ordered Cs0.5Rb0.5Mg0.5Cd0.5Sb (Pm, #6), 2 + 2 superlattice by r2SCAN => mean Mg–neighbor distance (4 nearest neighbors) 2.948 Å, mean Cd–neighbor distance (4 nearest neighbors) 2.974 Å
TiAlB4 (P6/mmm, #191), 1 + 1 superlattice by r²SCAN+rVV10 => computed band gap 0.00 eV
CaMnSbH (P4/nmm, #129) by PBEsol (remark: not the ground state) => V/N 16.6 Å³ per atom
magnesium metastannate (Cmcm, #63) by PBEsol (remark: doubtful) => mh* (harmonic average over directions) 2.146 mₑ
ordered HfZrCSe0.5S0.5 (P-6m2, #187), 3 + 3 superlattice by r2SCAN => computed band gap 0.00 eV
NbAgIrCu (Pmmm) by PET-MAD-S 1.6 (machine-learned potential) => formation enthalpy 0.08 eV per atom
Sc2Ru (P4/mmm, #123) by PET-OMAD-S (machine-learned potential) => bulk elastic modulus 81 GPa
MgGeSbAs (I2_12_12_1, #24), 3 + 3 superlattice by HSE06 => mh* (harmonic average over directions) 0.187 mₑ
CoRuNiAl (P4/nmm), 1 + 1 superlattice by LDA => average DOS within approximately ±0.4 eV of the Fermi level 1.217 states/eV per atom, spin polarization P close to the Fermi level -19.48 %, maximum local spin moment 1.054 Bohr magnetons
cubic LAO (Pm-3m, #221) by r2SCAN => V/N 10.8 Å³ per atom [measured: volume 11.08 Å³/atom (diffraction)]
Cr3Sn (P63/mmc) by SCAN (remark: doubtful: it includes the strain energy of another functional's geometry) => formation enthalpy 0.22 eV per atom
Nb5Pd (P4/mmm, #123) by AM05 => formation enthalpy -0.07 eV per atom
NbPtSe3Te (P3m1) by HISS => computed band gap 0.00 eV
ordered TaZrInAl0.5Ga0.5 (P4mm, #99), 1 + 1 superlattice by PBEsol => formation enthalpy -0.22 eV per atom
ZnGePSb (Cc, #9) by r2SCAN => formation enthalpy -0.14 eV per atom
chalcopyrite zinc silicon arsenide (I-42d, #122) by PBEsol (remark: doubtful) => average electron effective mass 0.34 mₑ
Ca2Eu2As2O (Cmm2), 2 + 2 superlattice by HSE06 (remark: doubtful) => computed band gap 0.82 eV
MoWB (P4/nbm, #125), 2 + 2 superlattice by WC => average DOS within approximately ±0.4 eV of the Fermi level 0.596 states/eV per atom
BeCd2SSe2 (Imm2, #44) by HSE06 => mh* (harmonic average over directions) 0.354 mₑ
Ba8PbGeP2 (P4/mmm, #123), 2 + 2 superlattice by r2SCAN => V/N 42.0 Å³ per atom
TaTiSi4 (F222), 1 + 1 superlattice by r2SCAN => Debye temperature from elastic constants 606.5 K
Nb2Al3Pt3 (Pmmn, #59), 2 + 2 superlattice by PET-MAD-S 1.6 (machine-learned potential) => formation enthalpy -0.64 eV per atom
copper germanium selenide (Cc, #9) by r2SCAN (remark: doubtful: it includes the strain energy of another functional's geometry) => formation enthalpy -0.30 eV per atom [measured: formation enthalpy -170 kJ/mol (at 298 K, by electromotive force measurements)]
WBC (P2/m, #10), 1 + 1 superlattice by r2SCAN => formation enthalpy 0.08 eV per atom